compound  space group  observed  theory  cell volume per atom [Å3/atom]
orthorhombic ZrIrAl  Pnma, orthorhombic  -  r2SCAN  17
cubic hafnium ditelluride (HfTe2)  Fd-3m, cubic  -  optB86b-vdW  31
trigonal GaAlN2  P3m1, trigonal  -  r2SCAN  11
TlLuO2  R-3m  -  r2SCAN  16
PdIn14Ge6S28  P1  -  r²SCANh  23
monoclinic MnFe6Al3  P2_1/m, monoclinic  -  r2SCAN  13
tetragonal SrPdS2  I4_1/amd, tetragonal  -  r2SCAN  21
rhombohedral In4HfSe2S6  R3m, rhombohedral  -  r²SCAN+rVV10  24
tetragonal Pt3Ge  I4/mcm, tetragonal  -  r2SCAN  16
Hg20BeS21  P3  -  HSEsol  24
monoclinic Sr19Ga2Sn19O40  C2, monoclinic  -  HSE06+D3  19
rhombohedral CsScS2  R-3m, rhombohedral  -  r²SCAN+rVV10  26
TaNbO2NF3  Pnma  -  r²SCAN+rVV10  15
rhombohedral barium aluminate (BaAl2O4)  R-3m, rhombohedral  BaAl2O4 (P6322): volume = 14.88 Å³/atom (diffraction)  r²SCANh  15
hexagonal sodium aluminate (NaAlO2)  P6_3/mmc, hexagonal  -  r2SCAN  9
orthorhombic Mg2IrO4  Imma, orthorhombic  -  r2SCAN  11